{"compound": "1T-VSe2", "method": "optB88-vdW, Reuss's bound, as under hydrostatic pressure", "bulk modulus [GPa]": 33, "experimental value": "bulk modulus 46.5 GPa (1T trigonal, 300 K, high-pressure powder x-ray diffraction)"}